Simulation summary

compound  space group  case  measured  method  remark  result
tantalum monoboride  Fm-3m, cubic  -  TaB (Cmcm): bulk modulus = 302 GPa (compression measurement)  PET-OMAD-S (machine-learned potential)  -  bulk modulus 242 GPa
palladium sulfide  P63/mmc, hexagonal  -2% isotropic strain within the (0001) plane  -  MACE-MPA-0 (machine-learned potential)  -  lowest optical phonon at the zone centre (negative if imaginary) 71.02 cm⁻¹
GeTa  Immm, orthorhombic  -  -  WC  -  density of states within about 0.2 eV of the Fermi level 0.229 states/eV per atom; mean Fermi velocity 4.027 10⁵ m/s
ordered ZnS0.75Se0.25  P3m1, trigonal  -  -  PBEsol  -  hole mass (harmonic mean over directions) 0.375 m_e
F6GaInMn  P312, trigonal  -  -  LDA  without LO-TO splitting  highest zone-center phonon frequency 524 cm⁻¹
MnFe  Pm-3m  -  -  r²SCAN  -  net magnetic moment 3.17 μB per atom
NaO2Sm  R-3m, rhombohedral  -  -  MACE-MPA-0 (machine-learned potential)  -  formation energy -2.67 eV per atom
FeIn4  Im-3m, cubic  -  -  PBEsol  -  formation energy 0.04 eV per atom
Mn2NbZr  I41/amd, tetragonal  ↑↓↑↓ spin stacking of (001) planes  -  PBEsol  -  density of states within about 0.4 eV of the Fermi level 0.890 states/eV per atom; largest spin moment on one atom 0.000 μB; energy relative to the ferromagnetic start 2.76 meV per Mn atom
scandium antimonide  P213, cubic  -  ScSb (Fm-3m): formation enthalpy = -224 kJ/mol, or -1.161 eV/atom (298 K, direct synthesis calorimetry)  PBEsol  -  formation energy -0.85 eV per atom
Al3Cr  I4/mmm, tetragonal  uniaxial [001] strain of +2%  -  LDA  not the ground state  density of states within about 0.2 eV of the Fermi level 0.587 states/eV per atom; spin polarisation near the Fermi level 27.63 %; largest spin moment on one atom 1.764 μB; magnetocrystalline anisotropy (positive for an easy axis) 0.013 meV/atom; magnetocrystalline anisotropy per volume (positive for an easy axis) 0.147 MJ/m³; orbital moment of the most magnetic element 0.004 μB
CNb2STe  P3m1, trigonal  -  -  r²SCAN+D3(BJ)  -  formation energy -0.88 eV per atom
CdMn8Ta3  P3m1, trigonal  -  -  MACE-MPA-0 (machine-learned potential)  without LO-TO splitting  highest zone-center phonon frequency 262 cm⁻¹
MgNa2SnTe4  I-4  -  -  HSE06  doubtful: it relaxed to a cell whose proportions differ from the given one's by over 8%  formation energy -0.75 eV per atom
wurtzite cadmium telluride  -  +1.5% shear, axes [0001] and [11-20]  CdTe (wurtzite, P63mc): band gap = 1.53 eV (nanostructure, micro-photoluminescence)  r²SCAN  -  calculated smallest direct gap 1.190 eV
CuLa2Pd2  C2/m, monoclinic  -  -  PBEsol  -  volume 22.1 Å³ per atom
AcClFeO6  P312, trigonal  -  -  HSE12  -  net magnetic moment 0.22 μB per atom
CIF3  Cmc21  +1.5% biaxial strain in the (010) plane  -  r²SCAN+D3(BJ)  -  volume 19.9 Å³ per atom
F6NbV  I4/mmm, tetragonal  +2% isotropic strain within the (110) plane  -  r²SCAN  -  largest spin moment on one atom 2.518 μB
NbPt5Zn2  I4/mmm, tetragonal  -  -  PET-OMAD-S (machine-learned potential)  -  lowest optical phonon at the zone centre (negative if imaginary) 83.70 cm⁻¹
AlAs2LaO6  R-3, rhombohedral  -  -  PBEsol  -  density 5.485 g/cm³; mean distance to the nearest neighbour 1.891 Å; lattice constant a 5.246 Å; lattice constant c 15.69 Å; mean distance from the As site to its 3 nearest neighbours 1.790 Å
V2Se3  C2/m  -0.8% uniaxial strain along [010]  -  vdW-DF-C09  doubtful: the average over energy may be far from the value at the Fermi level itself, and can even change the other way  density of states within about 0.2 eV of the Fermi level 0.411 states/eV per atom
Cu2Rh3  R-3m, rhombohedral  -  -  r²SCAN  -  density 11.14 g/cm³; mean distance to the nearest neighbour 2.578 Å; lattice constant a 2.663 Å; lattice constant c 31.72 Å; mean distance from the Rh site to its 12 nearest neighbours 2.659 Å
AuK3Na2O2Te  P-4m2, tetragonal  +2% isotropic strain within the (001) plane  -  RS-DDH+SOC  -  calculated smallest direct gap 3.770 eV
BrLaNb2NiO7  P4/mmm, tetragonal  -  -  PET-OMat-S (machine-learned potential)  without LO-TO splitting  highest zone-center phonon frequency 965 cm⁻¹
krypton  P63/mmc, hexagonal  -  -  LDA  -  hole mass (harmonic mean over directions) 1.478 m_e
MgAgAs-type ErNiSb  -  -  -  N12  -  calculated band gap 0.00 eV
gallium diiodide  Cm, monoclinic  -  -  rev-vdW-DF2  -  mean electron effective mass 0.85 electron masses
CoIrSi2Sr2  P-4m2, tetragonal  -  -  PBEsol  -  density of states within about 0.2 eV of the Fermi level 0.531 states/eV per atom; shear modulus (Hill average) 32.74 GPa; Young's modulus (Hill average) 77.26 GPa; elastic constant C11 138.4 GPa; elastic constant C12 39.94 GPa; elastic constant C13 20.87 GPa
MoPd8  I4/mmm, tetragonal  -  -  MACE-MPA-0 (machine-learned potential)  -  volume 15.4 Å³ per atom
AlB4N5  I-4  -1.5% uniaxial strain along [001]  -  TASK  -  hole mass (harmonic mean over directions) 0.597 m_e
BaO6RuSb2Sr2  P3m1, trigonal  -  -  PBEsol+DMFT  -  largest lasting moment of a d shell in the paramagnet 0.050 μB; largest instantaneous moment of a d shell 1.016 μB; mass enhancement of the quasiparticles 1.039